crystal & symmetry & measured & functional & mean atomic volume [Å³/atom] \\
\hline
Rb$_{4}$(O$_{2}$)$_{3}$ & P1, no. 1 & Rb4(O2)3 (I-43d): volume = 20.03 Å³/atom (diffraction) & r2SCAN+rVV10 & 19 \\
Sc$_{3}$Pd$_{4}$Sn & Im-3m, no. 229 & - & r2SCAN meta-GGA & 18 \\
Mo$_{5}$Os$_{4}$Ir$_{15}$ & P-3m1, no. 164 & - & r2SCAN meta-GGA & 14 \\
CuMg2O3 & P21/c & - & r2SCAN+U+rVV10 & 9 \\
Al$_{4}$Ge$_{3}$O$_{12}$ & I222, no. 23 & - & r2SCAN meta-GGA & 10 \\
MgNb$_{3}$Ru$_{4}$ & I4/mmm, no. 139 & - & r2SCAN meta-GGA & 15 \\
Cs$_{11}$KMg$_{2}$Ge$_{16}$ & P2$_{1}$, no. 4 & - & r2SCAN meta-GGA & 42 \\
Ca$_{3}$C$_{3}$Se & P-6m2, no. 187 & - & r2SCAN meta-GGA & 19 \\
W$_{2}$Te$_{2}$SeS & P2$_{1}$/c, no. 14 & - & r2SCAN+rVV10 & 23 \\
TlTaF$_{6}$ & R-3m, no. 166 & - & r2SCAN meta-GGA & 17 \\
orthorhombic Ag$_{2}$SO$_{4}$ & Fddd, no. 70 & volume = 13.40 Å³/atom (diffraction) & r2SCAN meta-GGA & 14 \\
BaGeO$_{3}$ & P2$_{1}$2$_{1}$2$_{1}$, no. 19 & - & HSE06 hybrid DFT & 17 \\
HfAsSe & P4/nmm, no. 129 & - & r2SCAN+rVV10 & 19 \\
ScRh$_{2}$Sn & I4/mmm, no. 139 & - & r2SCAN meta-GGA & 16 \\
CdIn4P4S & R3m & - & HSE06+D3 & 25 \\
Sr3CuAsTe2 & P63/mmc & - & r2SCAN+rVV10 & 30 \\
BN & P6$_{3}$/mmc, no. 194 & volume = 9.04 Å³/atom (diffraction) & r2SCAN meta-GGA & 9 \\
Li$_{4}$Sr$_{3}$Si$_{2}$N$_{6}$ & Cm, no. 8 & - & r2SCAN meta-GGA & 13 \\
Li$_{2}$SrCdAs$_{2}$ & P3m1, no. 156 & - & r2SCAN+rVV10 & 21 \\
HfNb$_{9}$C$_{2}$P$_{7}$SBr & R3m, no. 160 & - & r2SCAN+D4 & 16 \\
Cu$_{3}$WO$_{6}$ & Pa-3, no. 205 & volume = 11.75 Å³/atom (diffraction) & r2SCAN+U & 12 \\
CaW$_{6}$O$_{12}$ & R-3, no. 148 & - & r2SCAN meta-GGA & 13 \\
LuY$_{4}$Co$_{4}$Al$_{3}$ & Pm, no. 6 & - & r2SCAN meta-GGA & 19 \\
SrRuSi & P4/nmm, no. 129 & - & r2SCAN+rVV10 & 23 \\